## Mo3CuAl2 (space group Amm2)
DFT-PBEsol results
average DOS within approximately ±0.2 eV of the Fermi level: 0.769 states/eV per atom
VRH shear modulus G: 70.62 GPa
Hill-averaged Young's modulus: 188.5 GPa
Drude plasma energy ħω_p averaged over directions: 3.538 eV
direction-averaged ρλ: 12.81 10⁻¹⁶ Ω m²
Poisson's ratio (Hill): 0.335

## SrPdP (space group I41md), -1% uniaxial strain along [100]
DFT-r2SCAN results
lattice parameter c: 14.47 angstrom
crystal density: 5.769 g/cm^3
mean nearest-neighbour distance: 2.676 angstrom
minimum first-shell distance around Sr: 3.187 angstrom
distance from Sr to its farthest first-shell neighbor: 3.232 angstrom
mean ε_trans: 0.275 %

## Ba3Pd3Zn3GaSi2 (space group Cm)
N12 results
atomic volume: 23.1 Å³/atom

## Ta2FeCoCu4 (space group Cmmm)
DFT (LDA) results
remark: doubtful: it includes the strain energy of another functional's geometry
ΔEf: -0.03 eV per atom

## ditantalum pentoxide (Ta2O5) (space group Cmmm), ε_biax = +1.2% in the (100) plane
vdW-DF-cx results
strain energy per atom: 5.834 meV atom⁻¹
mean biaxial stress (tension positive): 5.477 GPa

## SrIrO6I (space group P312)
DFT-HSE06 results
ΔEf: -1.13 eV per atom

## ZnAlAsSe (space group R3m), ε_biax = -1% in the (0001) plane
DFT-r2SCAN results
strain energy per atom: 2.294 meV atom⁻¹
mean biaxial stress (tension positive): -1.580 GPa

## CuPdIn (space group C2/m)
DFT-r2SCAN results
e-ph coupling constant: 0.394
mean free path le of conduction electrons at 300 K: 10.41 nm

## Ba2Ag8ZnHg (space group P-6m2)
PET-MAD-S 1.6 (machine-learned potential) results
atomic volume: 22.9 Å³/atom

## HfFe5 (space group F-43m), +3.6% uniaxial deformation along [110]
DFT-HSE06 results
magnetic moment per atom: 2.05 μ_B/atom

## MoB (space group I41/amd)
MACE-MPA-0 (machine-learned potential) results
atomic volume: 10.4 Å³/atom
measured: volume 10.23 Å³/atom (diffraction)

## CoCuSn4 (space group P4/mmm)
DFT-HSE06 results
ΔEf: 0.10 eV per atom